DFT results

β-gallium monoselenide, +1% uniaxial strain along [11-20]; SCAN0; calculated energy gap: 2.68 eV; vs experiment: unstrained GaSe (P63/mmc): band gap = 2.0 eV
C8H6N2O2Se4 in #2, on the lattice of C8H6N2O2S4; r2SCAN+D3(BJ); electron effective mass m*: 0.54 mₑ
C6H8N2O2 in #14, +1.2% biaxial strain in the (001) plane; r2SCAN+D3(BJ); distance from nitrogen to the furthest atom in its first coordination sphere: 1.371 Å
IrCuZn6 in Pmm2; MACE-MPA-0 (machine-learned potential); minimum optical phonon frequency ω_min at the Γ point (imaginary modes negative): 71.47 1/cm
Ca2RuNbO6 in C2/m; MACE-MPA-0 (machine-learned potential) (remark: without LO-TO splitting); highest phonon wavenumber at q = 0 (without LO–TO splitting): 706 1/cm
MoRh6Sn in #123, +2% biaxial strain in the (001) plane; SevenNet-0 (machine-learned potential); E(ε) − E(0): 7.350 meV per atom; mean biaxial stress (tension positive): 3.755 GPa
SrMgZn2Ga2 in #164; PBEsol; V/N: 20.3 A^3/atom
Ti3Se4 in #12, +3.6% shear strain between [010] and [001]; PBEsol; mean nearest-neighbor separation: 2.536 Å; smallest first-neighbour distance of selenium: 2.515 Å; distance from selenium to the furthest atom in its first coordination sphere: 2.717 Å
KSnS2 in R-3m; PET-OMAD-S (machine-learned potential); V/N: 24.8 A^3/atom; vs experiment: volume = 24.89 Å³/atom (diffraction)
Ta3Sn in Pm-3n; LDA; calculated energy gap: 0.00 eV; vs experiment: band gap = 0 eV (A15, a metal, no gap)
ZnHg2SSe2 in #156, at 6 GPa; r²SCAN; average DOS within approximately ±0.2 eV of the Fermi level: 0.382 states/eV per atom
HfZrTaS6 in #8; rVV10 (remark: without LO-TO splitting); highest phonon wavenumber at q = 0 (without LO–TO splitting): 338 1/cm
In4GaB2N7 in #44; MACE-MPA-0 (machine-learned potential); formation energy per atom: -0.03 eV per atom
UGe2 (uranium digermanide) in #65, +3% biaxial strain in the (100) plane; r²SCAN; net magnetization: 0.75 μB/atom; vs experiment: unstrained UGe2 (Cmmm): saturation moment per atom = 0.467 μB
UPb2 in #65; PET-OMat-S (machine-learned potential); formation energy per atom: 0.19 eV per atom
Ti2TaMoGe2 in #26; PET-OMat-S (machine-learned potential); polycrystalline shear modulus in the Voigt-Reuss-Hill approximation: 91.20 GPa; Hill Young's modulus E_H: 230.6 GPa; Poisson's ratio from the Hill-averaged bulk and shear moduli: 0.265; polycrystalline longitudinal elastic wave velocity v_l: 5.726 km/s; transverse acoustic velocity v_T in polycrystalline form: 3.240 km/s; Debye temperature Θ_D from the average sound velocity: 421.4 K